Computed values

| Formula | Symmetry | Method | Atomic volume [Å³ per atom] | experiment |
|---|---|---|---|---|
| orthorhombic dysprosium sesquisulfide | Pnma, orthorhombic | r2SCAN+D3 | 21.1 | volume = 21.40 Å³/atom (diffraction) |
| orthorhombic KAg11V4O16 | Pbca, orthorhombic | r2SCAN0 | 14.5 | - |
| inverse spinel magnesium ferrite | Imma, orthorhombic | r2SCAN+U, at 300 K with vibrations | 10.6 | MgFe2O4 (P4122): volume = 9.98 Å³/atom (diffraction) |
| stannite copper cadmium tin selenide | I-42m, tetragonal | B3LYP | 26.2 | volume = 24.26 Å³/atom (diffraction) |
| C14 zirconium dialuminide | P6_3/mmc, hexagonal | optB88-vdW | 17.7 | - |
| Heusler Mn2VGa | Fm-3m, cubic | MACE-MPA-0 (a learned potential that was trained on PBE), at its own relaxed structure and not DFT's | 12.5 | volume = 14.15 Å³/atom (diffraction) |
| cubic PrRu4P12 | Im-3, cubic | DFT (PBE) | 15.7 | - |
| tetragonal plumbous oxide | P4/nmm, tetragonal | HSEsol | 20.2 | volume = 19.64 Å³/atom (diffraction) |
| orthorhombic CsTbCdSe3 | Cmcm, orthorhombic | PBE+D3 | 31.0 | volume = 31.23 Å³/atom (153 K, diffraction) |
| zincite (zinc monoxide) | - | BEEF-vdW | 12.5 | volume = 11.90 Å³/atom (293 K, diffraction) |
| FeTe2O5Br | P21/c | r2SCAN+D3 | 16.7 | volume = 16.67 Å³/atom (291 K, diffraction) |
| β-dipotassium chromate | - | DFT (PBEsol) | 16.5 | volume = 16.84 Å³/atom (diffraction) |